Computed values

We ran PBE+D3(BJ) on CaBi2SnO6 in R-3 (-1.5% biaxial strain in the (0001) plane) and found that its electron effective mass m* is 0.51 m₀. When GeSi2O6 in #5 (uniaxial strain ε = -2% along [001]) is calculated with HSE06@PBE, the calculated band gap is 6.48 eV. We ran PBE0@PBE on SrCaGa2H2F8 in #139 (+2% biaxial strain parallel to (100)) and found that its calculated lowest direct band-gap energy E_dir is 6.968 eV. Experimentally, unstrained BiI (C2/m) has a volume of 39.78 Å³/atom (diffraction). When β-BiI in C2/m (+2.4% biaxial strain in the (100) plane) is calculated with PBE+D3(BJ), the volume is 40.5 Å3/atom.